Computed values

Formula, Symmetry, System, Method, Remark, Result, expt.
kesterite Cu2CdGeS4, I-4, -, PET-OMat-S (machine-learned potential), -, volume 20.4 Å³ per atom, Cu2CdGeS4 (Pmn21): volume 19.85 Å³/atom (diffraction)
AgIn3As2S2, "P-4m2, tetragonal", P = 4.5 GPa, MACE-MPA-0 (machine-learned potential), -, lowest optical phonon at the zone centre (negative if imaginary) 34.88 cm⁻¹, -
ordered Cd0.5Zn0.5SiAs2, "I-4, tetragonal", -, r²SCAN, without LO-TO splitting, highest zone-center phonon 394 cm⁻¹, -
IrSi2, "I4/mcm, tetragonal", -, PBEsol, without LO-TO splitting, highest zone-center phonon 467 cm⁻¹, -
InAl2N3, "I-4m2, tetragonal", -1.5% strain applied along the [110] axis, PBEsol, -, volume 11.9 Å³ per atom, -
AgCd2InS4, "I-42m, tetragonal", -, PET-MAD-S 1.6 (machine-learned potential), without LO-TO splitting, highest zone-center phonon 308 cm⁻¹, -
wurtzite aluminum arsenide, -, -, PBEsol on HSE06 bands+SOC, -, "hole mobility at 300 K (in the basal plane) 308.1 cm²/(V s); hole mobility at 300 K (along c) 131.6 cm²/(V s); hole mobility at 300 K (along the stress) 131.6 cm²/(V s); hole mobility at 300 K (across the stress, on average) 308.1 cm²/(V s)", "AlAs (F-43m): hole mobility 105 cm²/(V s) (300 K), hole mobility 100 cm²/(V s) (approximate); AlAs (zincblende, F-43m): hole mobility 105 cm²/(V s)"
InHgF3, "Pm-3m, cubic", -, PBEsol, -, formation energy -1.40 eV per atom, -
WMn2Pt, P4/mmm, "+1.6% uniaxial strain along [110], other dimensions held", PBEsol, -, magnetic moment 0.49 μB per atom, -
SrCa2O3, "P-3m1, trigonal", -, PBEsol, -, electron effective mass 0.53 electron masses, -
lithium niobate-type magnesium titanate, -, under biaxial strain of +2% in the (10-10) plane, PBEsol, -, lowest optical phonon at the zone centre (negative if imaginary) 229.5 cm⁻¹; mean electronic relative permittivity 5.061; long-wavelength refractive index (mean over directions) 2.250, "unstrained MgTiO3 (geikielite (hexagonal), R-3): refractive index 2.19 (mean index)"
Sc5Y3N8, R-3m, -, r2SCAN0, -, theoretical band gap 1.86 eV, -